[r²SCAN+rVV10] Ca1 Ge1 Te2 (R3̄m, rhombohedral): shear modulus = 31 GPa, Young's modulus = 77 GPa
[phonons alone in PBEsol, with the spins held in order, at 300 K] Al1 Fe3 Zr2 (P6₃/mmc, hexagonal): phonon-limited mean free path of electrons at 300 K = 2.7 nm, phonon-limited resistivity at 300 K = 109.29 μΩ cm
[r2SCAN] B2 Co1 Mn2 (301) surface (P4/mbm, tetragonal): work function = 4.7 eV
[HSE06] Dy2(SeO4)3 (Pbcn): density = 4.01 g/cm³, energy above competing phases = -64 meV/atom
[r²SCAN+U] trirutile Cr₂MoO₆: density = 5.29 g/cm³, energy above competing phases = 12 meV/atom
[r2SCAN] C1 Co1 Th2 (Cmcm, orthorhombic): phonon-limited resistivity at 300 K along the best direction in r2SCAN = 30.91 μΩ cm
[HSE06, on the structure from r²SCAN+rVV10, of the electrons alone, at long wavelengths] Bi1 Cu1 Te2 (P3m1, trigonal): refractive index in HSE06 = 4.631, birefringence in HSE06 = 0.830
[HSE06] chalcopyrite InGaP2 (I-42d): calculated least direct gap = 1.96 eV, calculated band gap with spin-orbit coupling = 1.93 eV, density = 4.48 g/cm³, energy above competing phases = 12 meV/atom; vs experimental value: InGaP2 (alloy, F-43m): band gap = 1.9 eV (295 K)
[r²SCAN+rVV10] tantalum(IV) sulfide (P6̄m2, hexagonal): width of the clear window above the lowest plasmon = 0.71 eV, width of the hyperbolic range of photon energy = 0.46 eV, chroma C* = 4, lightness L* = 59, redness a* = -1, yellowness b* = -3
[rev-vdW-DF2] S6 Ta3 Te2 W1 (Imm2, orthorhombic): lowest optical vibration at Γ = -74 cm⁻¹, highest vibration at Γ, without the longitudinal shift = 385 cm⁻¹
[r2SCAN] Mg1 Ni2 Sb1 (Fm3̄m, cubic): phonon-limited resistivity at 300 K = 19 μΩ cm
[r2SCAN] Ga3 La2 Pd5 (P4̄m2, tetragonal): ratio of the second-greatest to the greatest of the three principal plasma energies = 1, share of sunlight that a flat surface absorbs = 38 %, transmittance of daylight through a film 10 nm thick = 37 %, plasmonic quality −ε1/ε2 at 633 nm = 0.43, reflectance at 633 nm = 55 %, contrast of the reflectance between polarisations at 633 nm = 5 points
[Boltzmann equation in the hybrid HSE06] N3 Ta1 Zn2 (Cmc2₁, orthorhombic): share of the lattice thermal conductivity that is tunnelling between modes at 300 K by the Boltzmann equation in HSE06 = 0.87 %, ratio of the best direction's lattice thermal conductivity to the worst's at 300 K by the Boltzmann equation in HSE06 = 1.17, lattice thermal conductivity in its worst direction at 300 K by the Boltzmann equation in HSE06 = 20.49 W/(m K), mean width of the phonons, as a share of their frequency, in HSE06 at 300 K = 1.0 %, mean lattice thermal conductivity at 300 K by the Boltzmann equation in HSE06 = 21.90 W/(m K)
[r2SCAN] Os1 Zr5 (C2/m, monoclinic): ratio of the second-greatest to the greatest of the three principal plasma energies = 0.74, share of sunlight that a flat surface absorbs = 40 %, transmittance of daylight through a film 200 nm thick = 0.00 %, plasmonic quality −ε1/ε2 at 555 nm = 0.00, reflectance at 555 nm = 53 %, contrast of the reflectance between polarisations at 555 nm = 3 points
[r2SCAN] IrHgIn3 (Pm-3m), (211) surface: surface energy = 0.8 J/m²
[full matrix elements in PBEsol, on HSE06's bands] SrTiN2 (P4/nmm): electron mobility from full matrix elements = 180 cm²/(V s)
[r2SCAN] In1 La3 O6 (Cmc2₁, orthorhombic): magnetic moment = 0.0 μB per atom
[the Wannier-Mott model (on r²SCAN's masses and permittivity)] Sr2AgTaO6 (P21/m) (remark: by the Wannier-Mott model): calculated binding energy of the exciton that the optical gap counts = 0.20 eV
[r2SCAN] Hg1 Mn2 Te4 (310) surface (Fd3̄m, cubic): surface energy = 0.3 J/m²
[r2SCAN] In1 N2 Sc3 (P6₃/mmc, hexagonal): bulk modulus = 130 GPa
[r²SCAN+rVV10] In1 Te5 (203̄) surface (Cm, monoclinic) (remark: perhaps lowered by a distortion): surface energy = 0.3 J/m²
[r2SCAN] A15 triniobium aluminide (Pm3̄n, cubic): volume = 17 Å³ per atom
[HSE06] Ag2 P2 Si1 (I4̄2d, tetragonal): magnetic moment = 0.0 μB per atom
[r2SCAN] Cu3 Ni1 O6 (Cmmm, orthorhombic) (remark: the magnetic order is undecided): magnetic moment = 0.2 μB per atom
[HSE06] Ag2 S3 Si1 (P2₁/c, monoclinic): volume = 22 Å³ per atom
[evGW0] rhombohedral Al4C3 (R-3m): calculated band gap = 2.5 eV; vs experimental value: band gap = 2.3 eV (single crystal, optical absorption)
[Meep, on r²SCAN with the gap of HSE06] Mg4 Se5 Zn1 (R3m, rhombohedral): efficiency of a flat lens's zone at 633 nm = 39.7 %
[r2SCAN] Gd1 Ge6 Mn6 (202̄1) surface (P6/mmm, hexagonal): surface energy = 1.4 J/m²
[HSE06] Ca4ZnO5 (I4): complexity factor of the holes in HSE06 = 9.3, hole mass in HSE06, in the lightest direction = 1.43 mₑ, hole mass in HSE06, in the heaviest direction = 5.49 mₑ, least vertical distance from the holes' band to the next, near its edge, in HSE06 = 0.00 eV, assured complexity factor of the holes in HSE06 = 3.8, assured density-of-states mass of the holes in HSE06 = 7.05 mₑ
[r²SCAN+rVV10] Al1 As1 S1 Zn1 (R3m, rhombohedral): lattice thermal conductivity in its best direction at 300 K by the Boltzmann equation in r2SCAN = 19.82 W/(m K)
[r²SCAN with the coupling to phonons] As1 C1 Ti3 (Cmcm, orthorhombic): Sommerfeld coefficient γ in r2SCAN, with any correction for spin-orbit coupling = 7.04 mJ/(mol K²)
[r2SCAN] Al10Si2O19 (Pm): calculated band gap = 4.7 eV